Within r2SCAN, hexagonal SrIr2Al3 [P6/mmm] is found to have a volume of 18.3 Å³ per atom.
Within HSE06, hexagonal Zn2Cr3O8 [P6_3mc] is found to have a volume of 10.4 Å³ per atom.
Within r2SCAN, SrAl2Sb2O7 [R32] is found to have a volume of 16.1 Å³ per atom.
thortveitite-type indium disilicate was studied in r2SCAN+rVV10, where its volume equals 11.9 Å³ per atom. Experimentally, In2Si2O7 (C2/m) has a volume of 11.89 Å³/atom (300 K, diffraction).
tetragonal Sm4Cd3 [I4/mmm] was studied in r2SCAN, where its volume equals 28.4 Å³ per atom.
Within r2SCAN, cubic LiMnGe [F-43m] is found to have a volume of 17.9 Å³ per atom.
hexagonal Nb2Mn3Co [P6_3/mmc] was studied in r2SCAN, where its volume equals 14.0 Å³ per atom.
tetragonal Cr3P [I-4] was studied in r2SCAN, where its volume equals 12.9 Å³ per atom.